- Mn₂AlSi (I4/mmm), FM state: GGA-PBEsol magnetic moment per atom 0.98 μB per atom
- Cu₂ZnGeSe₄ (Ama2): r²SCAN atomic volume 21.8 Å³ per atom; vs measured: Cu2ZnGeSe4 (I-42m): volume 21.73 Å³/atom (diffraction)